Simulation summary

Compound	Space group	Functional	Cell volume per atom [Å3/atom]	experiment
Tb2Ni3B6	Cmmm	r²SCAN	10.5	-
C8H8Cl2N2	P21/c	r2SCAN+rVV10	10.9	-
Nb4SiB	P4/mcc	r²SCAN	15.0	-
C20H40Cl2CoN8O6	P-1	r2SCAN+rVV10	9.1	-
CrSnSe2	P21/m	r2SCAN+rVV10	23.3	-
AgPdV2S4	P-3m1	r²SCAN	16.6	-
ErYNCl3	C2/m	r2SCAN+rVV10	21.9	-
Ni2RhCu6	P-6m2	r²SCAN	11.7	-
Rb2NaTlAs2	Ibam	r2SCAN+rVV10	31.3	-
Ti2ZnIn2	Cmmm	r²SCAN	18.9	-
C10H8F3NO	P-1	r2SCAN+rVV10	9.3	volume 10.44 Å³/atom (273 K, diffraction)
Y6Ge2PS3	C2/m	r²SCAN	23.1	-
Ba12SrCa3	P4/mmm	r²SCAN	61.9	-
ScTi2PtN	I4/mcm	r²SCAN	14.4	-
Li2Pu2Br7	P-1	r2SCAN+rVV10	44.4	-
Ra2AgF8	Immm	r²SCAN	16.2	-
Ba3Ca12Mg	P4/mmm	r²SCAN	45.3	-
LiInGeO4	Pnma	r²SCAN	11.7	-
SrMgCu2Zn2	P-3m1	r²SCAN	19.4	-
Ba2Au15Sn2	R-3m	r²SCAN	21.1	-
CsCuCdO2	P2/c	r²SCAN	19.8	-
C14H16FN5O3	P-1	r2SCAN+rVV10	8.6	-
G-phase Hf6Co16Si7	-	r²SCAN	12.4	-
CoNi4Ir2	C2/m	r²SCAN	11.8	-
BaTm2Te4	Pnma	r2SCAN+rVV10	34.3	volume 34.16 Å³/atom (diffraction)
BaCuSn2S4	Cmcm	r²SCAN	23.6	-
LaMn6As4	P-6m2	r²SCAN	17.5	-
BaAu3Sn	P4/nmm	r²SCAN	25.7	-
Li4SrAs2	R-3m	r²SCAN	19.2	-
Cs2PtI2Br4	I4/mmm	r2SCAN+rVV10	35.5	-
La5BiSb4	R-3m	r2SCAN+rVV10	35.1	-
Sc2Zr3Ni2	C2/m	r²SCAN	19.8	-